DFT-HSE06 gives LaSH [P-6m2] (at 12 GPa) a V/N of 16.2 A^3/atom. PBE0-1/3 gives rhombohedral zinc telluride (ZnTe) [R3m] a V/N of 28.8 A^3/atom. In the lab, ZnTe (F-43m) shows a volume of 28.08 Å³/atom (diffraction). PET-OMAD-S (machine-learned potential) predicts that monoclinic AlGaAsSb [P2/m] has a V/N of 26.4 A^3/atom. PET-MAD-S 1.6+D3(BJ) (machine-learned potential) gives triclinic C4H6N4O3S2 [P-1] (-0.5% biaxial strain in the (100) plane) a V/N of 10.5 A^3/atom. When unstrained C4H6N4O3S2 (P-1) is measured, the volume is 10.81 Å³/atom (100 K, diffraction). DFT-PBEsol predicts that orthorhombic In4N2PAs [Amm2] has a V/N of 20.5 A^3/atom. DFT-PBEsol gives trigonal IrZnBr6 [P-3] a V/N of 25.6 A^3/atom. DFT-PBEsol predicts that RuAs4 [C2221] has a V/N of 18.7 A^3/atom. DFT-PBEsol gives trigonal Al2InScO6 [P-3m1] a V/N of 10.6 A^3/atom. DFT-PBEsol predicts that rhombohedral ordered K0.5Li1.5S [R-3m] has a V/N of 18.2 A^3/atom. DFT-PBEsol predicts that tetragonal TiZrSr2N4 [P4mm] has a V/N of 15.4 A^3/atom. DFT-PBEsol gives rhombohedral Sn5S2SeTe2 [R-3m] (-0.8% biaxial strain in the (0001) plane) a V/N of 26.8 A^3/atom. DFT-PBEsol predicts that triclinic AuCu2Ba4 [P-1] (C2/m order) has a V/N of 36.5 A^3/atom. non-SCC DFTB (tight binding) gives orthorhombic silica (SiO2) [P212121] (+1% biaxial strain in the (010) plane) a V/N of 13.8 A^3/atom. When unstrained SiO2 (P3221) is measured, the volume is 13.03 Å³/atom (diffraction). DFT-r2SCAN predicts that Hg3STe2 [Imm2] (remark: doubtful) has a V/N of 32.2 A^3/atom. MACE-MPA-0 (machine-learned potential) predicts that TiAl3-type Pd3V has a V/N of 14.8 A^3/atom. As measured, it has a volume of 14.34 Å³/atom (diffraction). WC predicts that monoclinic TlKO [C2/m] (-3.6% uniaxial strain along [010]) has a V/N of 22.9 A^3/atom. As measured, unstrained TlKO (C2/m) has a volume of 23.41 Å³/atom (diffraction). DFT-PBEsol gives tetragonal Ti4EuBa3O10 [I4/mmm] a V/N of 13.7 A^3/atom. DFT-PBEsol gives tetragonal V5Se4 [I4/m] a V/N of 15.3 A^3/atom. DFT-HSE06 gives orthorhombic RuTiBa4O8 [Cmmm] (-1% uniaxial strain along [010]) a V/N of 15.2 A^3/atom. HSE06+D3 predicts that monoclinic AsOF [Cc] (+1% biaxial strain in the (100) plane) has a V/N of 17.7 A^3/atom. DFT-PBEsol predicts that CuSbAs2 [I-42d] (+3% biaxial strain in the (001) plane) has a V/N of 24.5 A^3/atom. DFT-PBEsol predicts that PtLi7 [Fm-3m] has a V/N of 15.1 A^3/atom. SevenNet-0 (machine-learned potential) gives monoclinic NbBi2KSe6 [C2/m] a V/N of 31.3 A^3/atom. DFT-PBEsol predicts that Cd5S2Se2Te [P-1] has a V/N of 22.2 A^3/atom.